Computed values

| compound | space group | case | functional | remark | result | measured |
|---|---|---|---|---|---|---|
| Mg3ZrAu4 | Im-3m | on the lattice of Mg3ZrIr4 | HSE06 hybrid DFT | - | density of states within about 0.2 eV of the Fermi level 0.418 states/eV per atom | - |
| CuAu-ordered copper indium sulfide | P-4m2, #115 | (100)-plane biaxial strain: +3% | r2SCAN meta-GGA | - | energy relative to the unstrained cell 15.14 meV/atom; mean in-plane stress, positive in tension 3.724 GPa | - |
| Rh$_2$Sb | P6$_3$/mmc, #194 | - | r2SCAN meta-GGA | - | volume 17.8 Å³/atom | Rh2Sb (Pnma): volume = 15.89 Å³/atom (diffraction) |
| Sc$_4$CNO$_2$ | I4/mmm, #139 | - | DFT (PBEsol) | - | formation energy -2.35 eV/atom | - |
| K$_2$PtS$_2$ | Cmc2$_1$, #36 | pressure: 2 GPa | DD-r2SCANH | - | computed band gap 3.00 eV | - |
| β-tungsten trioxide | Pbcn, #60 | - | r2SCAN meta-GGA | without LO-TO splitting | highest zone-center phonon 1077 cm-1 | - |
| Na$_2$SnGeTe$_4$ | Fmm2, #42 | - | SCAN+rVV10 | - | electron effective mass 0.26 m_e | - |
| La$_2$Ag$_3$AuSi$_4$ | C222, #21 | pressure: 4.5 GPa | DFT (PBEsol) | - | volume 18.4 Å³/atom | - |